First-principles data

formula & symmetry & system & theory & remark & result & experiment \\
\hline
Bi1 O3 Ti1 & R-3c, rhombohedral & - & PBEsol & - & density of states within about 0.2 eV of the Fermi level 0.421 states/eV per atom & - \\
ordered In0.75Ga0.25Sb & P3m1, trigonal & - & PET-OMAD-S (machine-learned potential) & - & lowest optical phonon at the zone centre (negative if imaginary) 28.27 cm⁻¹ & - \\
WMoS4 & - & sheet, +1.5% uniaxial strain in its plane, at right angles to a shortest lattice vector, other dimensions held & HSE06 & - & ionization potential 6.25 eV & - \\
Cu2 O4 Sn1 Zn1 & P4mm, tetragonal & - & PBE+D3(BJ) & - & formation energy -0.77 eV/atom & - \\
B2 YZn & Pm-3m, cubic & - & PBEsol & - & density of states within about 0.2 eV of the Fermi level 1.161 states/eV per atom; shear modulus (Hill average) 34.41 GPa; Young's modulus (Hill average) 87.91 GPa; elastic constant C11 94.86 GPa; elastic constant C12 51.28 GPa; elastic constant C44 46.74 GPa & C11 94 GPa, C12 46.5 GPa (single crystal, single-crystal measurement), C44 47.3 GPa (single crystal, single-crystal measurement) \\
C1 Cr1 Mo1 N1 & P3m1, trigonal & -1% biaxial strain in the (0001) plane & HSE06 & - & largest spin moment on one atom 1.477 μB & - \\
Ca1 Cu1 O1 S1 & Cmcm, orthorhombic & - & MACE-MPA-0 (machine-learned potential) & doubtful: it relaxed to a cell whose proportions differ from the given one's by over 8%; without LO-TO splitting & highest zone-center phonon 511 cm-1 & - \\
Li8GeO6 & R-3 & - & GLLB-SC & - & electron effective mass 0.72 m_e & - \\
Ca1 O6 Sr1 Zr2 & P4/mmm, tetragonal & - & WC & doubtful: it includes the strain energy of another functional's geometry & formation energy -3.40 eV/atom & - \\
ZrPd4AuZn2 & R-3m & - & PBEsol & - & calculated band gap 0.00 eV & - \\
α-LiH2N & I-4, tetragonal & -3% biaxial strain in the (110) plane & r2SCAN & - & volume 7.5 Å³/atom & unstrained LiH2N (I-4): volume 8.15 Å³/atom (diffraction) \\
Al2AsSb & P-4m2 & - & RPBE & - & volume 27.5 Å³/atom & - \\
In1 La1 Pd2 & P6_3/mmc, hexagonal & at 2 GPa & PBEsol & - & volume 20.9 Å³/atom & In1 La1 Pd2 (P63/mmc) at ambient pressure: volume 21.84 Å³/atom (293 K, diffraction) \\
Ni1 Si2 Ti1 & P4/mmm, tetragonal & +1% uniaxial strain along [001] & PBEsol & - & lattice constant a 3.762 Å; lattice constant c 3.529 Å; density 5.410 g/cm³; mean distance to the nearest neighbour 2.579 Å; shortest distance from Ti to its first shell of neighbours 2.579 Å; longest distance from Ti to its first shell of neighbours 2.660 Å & - \\
C1 Hf3 N3 Zr1 & Amm2, orthorhombic & - & r2SCAN & doubtful: it includes the strain energy of another functional's geometry & formation energy -1.76 eV/atom & - \\
Ag1 Co1 Ni2 & P6/mmm, hexagonal & on the lattice of CoAgCu2 & PBE & - & magnetic moment 0.74 μB/atom & - \\
Cr2 N7 Ta4 V1 & C2/m, monoclinic & - & r2SCAN & doubtful: it includes the strain energy of another functional's geometry & formation energy -0.99 eV/atom & - \\
yttrium dialuminide & Fd-3m, cubic & - & PBE & - & density of states within about 0.2 eV of the Fermi level 0.591 states/eV per atom; shear modulus (Hill average) 59.74 GPa; Young's modulus (Hill average) 143.5 GPa; elastic constant C11 172.6 GPa; elastic constant C12 33.64 GPa; elastic constant C44 54.02 GPa & C11 171 GPa \\
BaNCTeCl & P21/m & - & PBE & - & shear modulus (Hill average) 8.31 GPa; Young's modulus (Hill average) 21.15 GPa; Poisson's ratio (Hill average) 0.273; longitudinal speed of sound in a polycrystal 2.643 km/s; transverse speed of sound in a polycrystal 1.477 km/s & - \\
Bi1 In1 Se2 Te1 & - & nanosheet, -0.5% biaxial strain in its plane & PBE0@PBE & - & calculated band gap 2.04 eV & - \\
Sn2Pb3Si3 & Pm & - & PBE & - & density of states within about 0.2 eV of the Fermi level 0.414 states/eV per atom & - \\
Ti3Sn & Cmcm & +2% biaxial strain in the (010) plane, other dimensions held & MACE-MPA-0 (machine-learned potential) & - & energy relative to the unstrained cell 10.59 meV/atom; mean in-plane stress, positive in tension 4.388 GPa & - \\
γ-HMnO2 & P2_1/c, monoclinic & at 8 GPa & PBEsol & - & magnetic moment 0.00 μB/atom & - \\
Al1 Au1 Cs2 I6 & P4/mmm, tetragonal & - & r2SCAN & - & volume 39.8 Å³/atom & - \\